SrGeTeO6 (P312): calculated and measured properties

### Lattice constant a
| source | value | notes |
|---|---|---|
| HSE06 | 5.069 Å | calculated |
| r2SCAN | 5.079 Å | calculated |
| expt. | 5.066 Å | X-ray diffraction |
| expt. | 5.066 Å | diffraction |

### Volume
| source | value | notes |
|---|---|---|
| SevenNet-0 (machine-learned potential) | 14.01 Å³/atom | calculated |
| r²SCAN+D3(BJ)-ATM | 13.39 Å³/atom | calculated |
| PBE | 14 Å³/atom | calculated |
| r²SCAN+rVV10 | 13.35 Å³/atom | calculated |
| PBEsol | 13.5 Å³/atom | calculated |
| HSE06+D3 | 13.12 Å³/atom | calculated |
| r2SCAN | 13.51 Å³/atom | calculated |
| PET-OMAD-S (machine-learned potential) | 13.78 Å³/atom | calculated |
| MACE-MPA-0 (machine-learned potential) | 14.08 Å³/atom | calculated |
| HSE06 | 13.48 Å³/atom | calculated |
| SevenNet-l3i5 (machine-learned potential) | 14 Å³/atom | calculated |
| expt. | 13.34 Å³/atom | diffraction |

### Lattice constant c
| source | value | notes |
|---|---|---|
| r2SCAN | 5.44 Å | calculated |
| HSE06 | 5.451 Å | calculated |
| expt. | 5.404 Å | diffraction |
| expt. | 5.404 Å | X-ray diffraction |